DFT results

Q: What does PBEsol+U give for rock-salt europium monotelluride?
A: The largest spin moment on one atom is 6.870 μB.
Experiment gives it an ordered moment of 6.94 μB (NaCl type, for Eu, extrapolated to 0 K).

Q: What does PBE give for InCrO3 in R3c, no. 161 (-1% biaxial strain in the (10-10) plane)?
A: The largest spin moment on one atom is 2.401 μB, the energy relative to the unstrained cell is 2.201 meV/atom and the mean in-plane stress, positive in tension is -2.754 GPa.
Experiment gives unstrained InCrO3 (Pnma) an ordered moment of 2.5 μB (for Cr, 1.5 K, neutron powder diffraction).

Task: estimate the HSEsol result for Bi2RuScO6 in P4/mmm (at 8 GPa).
Answer: largest spin moment on one atom 0.761 μB

Task: estimate the HSEsol result for MnTe in P63/mmc (+2% uniaxial strain along [11-20]) (remark: not the ground state).
Answer: largest spin moment on one atom 4.268 μB
As measured, MnTe (P63/mmc) has an ordered moment of 4.62 μB (for Mn, at 2 K, by neutron diffraction, on a single crystal).